Calculated properties

Within r2SCAN, Ca2Co3PdGe2P2 in C2 is found to have a formation energy of -0.69 eV per atom. Within PBEsol, CuZnAs in P63mc is found to have a bulk modulus of 81 GPa. trigonal Zr₆C₂N in #162 was studied in HSE06, where its computed band gap equals 0.00 eV. tetragonal ZrTa₂Fe₃ in #123 (magnetic moments reversed on every other (100) plane) was studied in TM, where its density of states within about 0.4 eV of the Fermi level equals 0.761 states/eV per atom and its largest spin moment on one atom equals 1.082 μB. Within PBEsol, cubic In₄SnS₄ in #205 is found to have a lowest optical phonon at the zone centre (negative if imaginary) of 37.53 cm⁻¹. Within r2SCAN, tetragonal In₂SbAs in #115 is found to have a lattice constant a of 4.493 Å, a lattice constant c of 12.61 Å, a density of 5.559 g/cm³, a mean distance to the nearest neighbour of 2.729 Å, a shortest distance from Sb to its first shell of neighbours of 2.810 Å and a longest distance from Sb to its first shell of neighbours of 2.812 Å. Within r2SCAN, trigonal Nb₂W₄C₃N₃ in #156 is found to have a volume of 10.6 Å³ per atom. In experiments on unstrained V2MoO8 (Cmm2), the volume is 13.18 Å³/atom (diffraction). orthorhombic V₂MoO₈ in #35 (uniaxially strained by +0.75% along [100]) was studied in PBEsol, where its volume equals 13.0 Å³ per atom. As measured, GeS (Pnma) has a volume of 20.48 Å³/atom (diffraction). Within LDA, orthorhombic GeS in Pnma (remark: doubtful: it relaxed to a cell whose proportions differ from the given one's by over 8%) is found to have a volume of 19.0 Å³ per atom. double perovskite Cs₂AgAsCl₆ in #225 was studied in G0W0+BSE, where its refractive index at 589 nm with excitons equals 2.400. Mg2Cd5STe6 in Cm (+2% uniaxial strain along [010], other dimensions held) was studied in r2SCAN, where its hole mass (harmonic mean over directions) equals 0.483 m_e, its energy relative to the unstrained cell equals 2.303 meV/atom and its uniaxial stress, positive in tension equals 1.248 GPa. tetragonal Sc₅Pt₄Sn in #123 (uniaxial [100] strain of +2.4%, laterally clamped) was studied in LDA (VWN), where its density of states within about 0.2 eV of the Fermi level equals 0.672 states/eV per atom. orthorhombic Pt₇Ni₅ in #25 ((010) biaxial strain, ε = +1%) was studied in HSE12, where its magnetic moment equals 0.63 μB per atom. trigonal Ac₂SeTeH₂ in #164 was studied in M06-SX, where its computed smallest direct gap equals 3.027 eV. tetragonal Co₅NiCu in #107 was studied in PBEsol, where its magnetic moment equals 1.23 μB per atom. Within HSE06, tetragonal CdMnSi in #129 is found to have a volume of 18.6 Å³ per atom. Within MACE-MPA-0 (machine-learned potential), orthorhombic Ga₂BN₃ in #44 is found to have a lowest optical phonon at the zone centre (negative if imaginary) of 158.6 cm⁻¹. Within PBEsol, monoclinic Ca₃Ag₂AsP₃ in #8 is found to have a volume of 20.9 Å³ per atom. monoclinic CrInTe₄ in #10 (uniaxially strained by -3% along [010]) was studied in M06-SX, where its computed band gap equals 0.00 eV. hexagonal Sc₃Pd₂Al₄ in #174 (lattice fixed to that of Sc₃Pd₂In₄) was studied in PET-OMAD-S (machine-learned potential), where its bulk modulus equals 55 GPa. Within HSE12s, tetragonal SrAl₂S₄ in #97 (lattice fixed to that of BaAl₂S₄) is found to have a computed band gap of 4.70 eV. Within r2SCAN, SnSi7 in I-42m (on the lattice of GeSi7) is found to have a mean distance to the nearest neighbour of 2.335 Å and a mean distance from the Sn site to its 4 nearest neighbours of 2.514 Å. Within PET-OMat-S (machine-learned potential), CaTlSn4 in Immm (remark: doubtful: it relaxed to a cell whose proportions differ from the given one's by over 8%) is found to have a shear modulus (Hill average) of 11.96 GPa, a Young's modulus (Hill average) of 32.51 GPa, a Poisson's ratio (Hill average) of 0.359, a longitudinal speed of sound in a polycrystal of 2.808 km/s, a transverse speed of sound in a polycrystal of 1.317 km/s and an elastic Debye temperature of 143.9 K. Within PBEsol, tetragonal Cs₂TaOCl₅ in #107 is found to have a formation energy of -1.96 eV per atom. monoclinic Ag₄Cd₂SiGeS₈ in #6 ((001) biaxial strain, ε = -2%) was studied in PBEsol (remark: doubtful: two programs disagree under PBEsol), where its hole mass (harmonic mean over directions) equals 0.601 m_e. MgZnAg4Si2S8 in Amm2 was studied in PET-OMat-S (machine-learned potential), where its formation energy equals -0.56 eV per atom. cubic Ne in #229 ((001) biaxial strain, ε = +3%) was studied in HSE06+D3 (remark: doubtful: two programs disagree under rVV10), where its hole mass (harmonic mean over directions) equals 6.126 m_e. In the lab, Mn3Sn (hexagonal kagome, antiferromagnetic, P63/mmc) shows a bulk modulus of 64.5 GPa (single crystal, 300 K, resonant ultrasound spectroscopy). cubic Mn₃Sn in #223 was studied in r2SCAN (remark: not the ground state), where its bulk modulus equals 90 GPa. In experiments on NiTi (P21/m) at ambient pressure, the volume is 13.68 Å³/atom (diffraction). Within HSE06, B2 NiTi in Pm-3m (at 8 GPa) is found to have a volume of 12.7 Å³ per atom. Within vdW-DF-cx, HfZrMoS6 in P-31c is found to have a computed band gap of 0.00 eV. tetragonal Sc₅RhPd₄ in #123 ((100) biaxial strain, ε = +2%) was studied in LAK, where its density of states within about 0.2 eV of the Fermi level equals 0.571 states/eV per atom. orthorhombic Pb₂ZnS₂Se in #36 (under biaxial strain of -1.5% in the (001) plane, other dimensions fixed) was studied in r2SCAN, where its hole mass (harmonic mean over directions) equals 0.723 m_e, its energy relative to the unstrained cell equals 3.740 meV/atom and its mean in-plane stress, positive in tension equals -1.387 GPa.